Calculated properties

Formula	Space group	Case	experimental value	Functional	Result
Zr2Nb2Zn	I4/mmm	-	-	PET-OMAD-S (machine-learned potential)	lowest optical phonon at the zone centre (negative if imaginary) 89.86 cm⁻¹
ordered Ge0.5Si0.5C	P-6m2	+1.5% strain applied along the [1-100] axis	-	rev-vdW-DF2	lowest optical phonon at the zone centre (negative if imaginary) 40.26 cm⁻¹; mean lattice thermal conductivity at 300 K 58.28 W/(m K); lattice thermal conductivity across the c axis at 300 K 86.56 W/(m K); mean lattice thermal conductivity at 300 K with a single isotope of each element 61.88 W/(m K)
LaBN2	R-3m	biaxially strained by -0.75% in the (10-10) plane	-	r²SCAN	lowest optical phonon at the zone centre (negative if imaginary) 202.9 cm⁻¹; mean lattice thermal conductivity at 300 K 17.22 W/(m K); lattice thermal conductivity across the c axis at 300 K 16.73 W/(m K); lattice thermal conductivity along the c axis at 300 K 18.22 W/(m K); mean lattice thermal conductivity at 300 K with a single isotope of each element 17.29 W/(m K)
SrLaIr	Cmcm	-	-	r²SCAN	lowest optical phonon at the zone centre (negative if imaginary) 21.34 cm⁻¹
iron dinitride	Pnnm	same cell size and shape as RuN2	-	GGA-PBEsol	lowest optical phonon at the zone centre (negative if imaginary) 120.0 cm⁻¹
K2LuGaO4	P2/m	-	-	GGA-PBEsol	lowest optical phonon at the zone centre (negative if imaginary) 95.96 cm⁻¹; mean electronic relative permittivity 3.903; long-wavelength refractive index (mean over directions) 1.976
ScTi2N3	P-3m1	-	-	GGA-PBEsol	lowest optical phonon at the zone centre (negative if imaginary) 194.3 cm⁻¹; resistivity from phonons at 300 K (in the basal plane) 19.12 μΩ cm; resistivity from phonons at 300 K (along c) 26.95 μΩ cm; electron-phonon coupling constant λ 0.516; electrons' mean free path at 300 K 5.654 nm
Cs2SeF2Cl4	I4/mmm	+0.75% strain applied along the [110] axis	-	GGA-PBEsol	lowest optical phonon at the zone centre (negative if imaginary) -29.14 cm⁻¹; mean electronic relative permittivity 3.050; long-wavelength refractive index (mean over directions) 1.746
GeC	P42/mnm	on the lattice of SiC	-	rev-vdW-DF2	lowest optical phonon at the zone centre (negative if imaginary) -81.20 cm⁻¹
MgW4AlC2	P-6m2	-	-	GGA-PBEsol	lowest optical phonon at the zone centre (negative if imaginary) 53.95 cm⁻¹; resistivity from phonons at 300 K (in the basal plane) 22.75 μΩ cm; resistivity from phonons at 300 K (along c) 76.43 μΩ cm; electron-phonon coupling constant λ 0.638; electrons' mean free path at 300 K 3.976 nm
InCu	P63/mmc	under 5 GPa pressure	-	GGA-PBEsol	lowest optical phonon at the zone centre (negative if imaginary) 117.5 cm⁻¹
lanthanum aluminum germanide	I41md	-	-	r²SCAN	lowest optical phonon at the zone centre (negative if imaginary) 76.37 cm⁻¹
CsNaTa2O6	Fm-3m	-	-	MACE-MPA-0+D3(BJ) (machine-learned potential)	lowest optical phonon at the zone centre (negative if imaginary) -116.6 cm⁻¹
CuGa3Bi2Se2	P-4m2	-	-	DFT-LDA	lowest optical phonon at the zone centre (negative if imaginary) 26.13 cm⁻¹
SnCd2Te3	Ama2	-	-	r²SCAN	lowest optical phonon at the zone centre (negative if imaginary) 26.97 cm⁻¹
LiFeF6	R-3	same cell size and shape as LiOsF6	-	HSE	lowest optical phonon at the zone centre (negative if imaginary) 29.26 cm⁻¹
CuAl2AsTe2	I-4m2	-	-	GGA-PBEsol	lowest optical phonon at the zone centre (negative if imaginary) 52.76 cm⁻¹
tin selenide	P63mc	-	-	r2SCAN+rVV10	lowest optical phonon at the zone centre (negative if imaginary) 19.87 cm⁻¹
ordered MgS0.5Se0.5	R-3m	biaxially strained by -1% in the (0001) plane	-	PET-OMAD-S+D3(BJ) (machine-learned potential)	lowest optical phonon at the zone centre (negative if imaginary) 149.7 cm⁻¹; mean lattice thermal conductivity at 300 K 8.498 W/(m K); lattice thermal conductivity across the c axis at 300 K 7.887 W/(m K); lattice thermal conductivity along the c axis at 300 K 9.722 W/(m K); mean lattice thermal conductivity at 300 K with a single isotope of each element 8.827 W/(m K)
AlAsSiSe	P3m1	+2% strain applied along the [11-20] axis	-	HSE06+D3	lowest optical phonon at the zone centre (negative if imaginary) 68.34 cm⁻¹
YAu5As	P4/mmm	-	-	GGA-PBEsol	lowest optical phonon at the zone centre (negative if imaginary) 36.84 cm⁻¹
ordered In0.25Al0.75As	P-43m	-	-	GGA-PBEsol	lowest optical phonon at the zone centre (negative if imaginary) 66.20 cm⁻¹; mean lattice thermal conductivity at 300 K 23.33 W/(m K); mean lattice thermal conductivity at 300 K with a single isotope of each element 23.37 W/(m K)
RuAl2	Fddd	uniaxial strain ∥ [010]: +1.5%, transverse dimensions constant	-	GGA-PBEsol	lowest optical phonon at the zone centre (negative if imaginary) 132.3 cm⁻¹
Sc2RuNi	P4/mmm	-	-	AM05	lowest optical phonon at the zone centre (negative if imaginary) 144.7 cm⁻¹
alpha-sodium cobalt oxide	-	biaxially strained by -1% in the (0001) plane	unstrained NaCoO2 (R-3m): thermal conductivity 37 W/(m K) (in the basal plane, 300 K)	GGA-PBEsol	lowest optical phonon at the zone centre (negative if imaginary) 199.2 cm⁻¹; mean lattice thermal conductivity at 300 K 38.39 W/(m K); lattice thermal conductivity across the c axis at 300 K 50.65 W/(m K); lattice thermal conductivity along the c axis at 300 K 13.87 W/(m K); mean lattice thermal conductivity at 300 K with a single isotope of each element 38.41 W/(m K)
RbLi2CuS2	I4/mmm	-	-	optB88-vdW	lowest optical phonon at the zone centre (negative if imaginary) -33.65 cm⁻¹
MgAl2Te4	R-3m	-	-	BEEF-vdW	lowest optical phonon at the zone centre (negative if imaginary) 20.69 cm⁻¹
In2Al2P3Sb	R3m	biaxially strained by +2% in the (11-20) plane	-	r²SCAN	lowest optical phonon at the zone centre (negative if imaginary) 46.41 cm⁻¹
SrCaY2Au4Zn4	C2/m	+2.4% biaxial strain in the (001) plane, other dimensions held	-	r²SCAN	lowest optical phonon at the zone centre (negative if imaginary) 42.84 cm⁻¹
Cd3Hg2SSe4	R3m	-	-	GGA-PBEsol	lowest optical phonon at the zone centre (negative if imaginary) 19.71 cm⁻¹
Al3BN2As2	P3m1	-	-	HSE	lowest optical phonon at the zone centre (negative if imaginary) 64.01 cm⁻¹
Hg4LaCd	P4/mmm	-	-	GGA-PBEsol	lowest optical phonon at the zone centre (negative if imaginary) 35.10 cm⁻¹